Computed values

1. Mn1 O7 V2 in #166: r²SCAN+U calculated least direct gap 2.06 eV
2. Rh7 Sb6 U4 in #229: DFT-PBE net magnetic moment 0.6 μB per atom
3. Au2 Si2 Y1 in #139: DFT (r2SCAN) density 9.74 g/cm³, cohesive energy 4.66 eV/atom, states at Fermi level 0.23 per eV per atom
4. Cl4 P1 in #8: r²SCAN+D4 density 2.06 g/cm³, energy above competing phases 68 meV/atom
5. Ca1 Co1 F6 Li1 in #163, element: Li: DFT (r2SCAN) mean binding energy of the Li 5.74 eV per atom, mean voltage for removing all the Li 5.74 V, swelling with the Li, against the emptied crystal -0.7 %, energy above rivals with all the Li removed 6 meV per atom, specific energy as a cathode for Li 699 Wh/kg
6. Bi2 La1 Li3 in #164: DFT (r2SCAN) formation energy -0.9 eV per atom
7. Fe4 Rh3 Ru1 in #65: DFT (r2SCAN) calculated band gap 0.0 eV
8. B1 Co1 in #198: DFT (r2SCAN) volume 8 Å³ per atom [observed: B1 Co1 (Pnma): volume = 7.86 Å³/atom (diffraction)]
9. Cr1 Cu1 O2 in #194: r²SCAN+U net magnetic moment 0.0 μB per atom
10. Cl4 Li2 Mn1 in #12, transition: Néel: r²SCAN+rVV10 fit to orders Curie-Weiss temperature by the fit to orders -22 K
11. Cl1 F5 Ir1 K2 in #63: DFT (r2SCAN) volume 18 Å³ per atom
12. K3Mg4Se4Br3 in Pmc21: DFT (r2SCAN) volume 30 Å³ per atom
13. Au1 I1 Rb2 in #187: DFT-PBE net magnetic moment 0.0 μB per atom
14. Lu1 Pb1 Pd1 in #186: DFT (r2SCAN) formation energy -0.7 eV per atom
15. Be4 Ni2 Zr3 in #12: DFT (r2SCAN) volume 14 Å³ per atom
16. Na1 P1 Zn1 in #129: r²SCAN+rVV10 (remark: without LO-TO splitting) highest zone-center phonon frequency 305 cm⁻¹
17. Mo1 N2 Zn1 in #186: hybrid DFT (HSE06) calculated least direct gap 2.12 eV
18. Cs2KTiF6 in Immm: r²SCAN+U (remark: the magnetic order is undecided) net magnetic moment 0.1 μB per atom
19. Al1 Li1 Se4 Zn2 in #121: r²SCAN+rVV10 formation energy -1.0 eV per atom
20. B2 F2 O3 Sr1 in #19: G0W0@r²SCAN calculated excess of the least direct gap over the band gap by G0W0, before the exciton 0.53 eV
21. Li3TaS4 in I-43m: hybrid DFT (HSE06) formation energy -1.2 eV per atom
22. Os1 P1 Ti1 in #62: r²SCAN+rVV10 net magnetic moment 0.0 μB per atom
23. Mn2 O4 Sr1 in #40: r²SCAN+rVV10 formation energy -2.5 eV per atom
24. S1 Ti1 in #166: DFT-PBE net magnetic moment 0.0 μB per atom
25. Bi9 In9 Pb2 in #160: DFT (r2SCAN) volume 39 Å³ per atom
26. Mn2Fe4BP2 in Amm2: DFT-PBE largest atomic moment 2.57 μB, magnetisation 1.52 T, size of the spin polarisation at Fermi level 2 %, lead of parallel spins over the best other order 82 meV per magnetic atom
27. Ca4InBr2Cl in I4/mmm: r²SCAN+rVV10 formation energy -1.4 eV per atom
28. Ge1 Hf2 O6 in #15: G0W0@r²SCAN least direct gap by G0W0 from r2SCAN 6.22 eV, excess of the least direct gap over the band gap by G0W0 from r2SCAN 0.09 eV
29. Br5 Mn1 Ti1 in #12: r²SCAN+U+rVV10 density 4.26 g/cm³, energy above competing phases 8 meV/atom
30. LiSi2N3 in Cmc21: the RPA on formation and cohesion (on PBEsol's orbitals) formation energy by the RPA -1.21 eV per atom, cohesive energy by the RPA 5.32 eV per atom
31. Br1 Ga1 I2 in #14: r²SCAN+D4 lattice energy 96.4 kJ/mol
32. Bi3 K1 Mg4 in #63: r²SCAN+rVV10 formation energy -0.5 eV per atom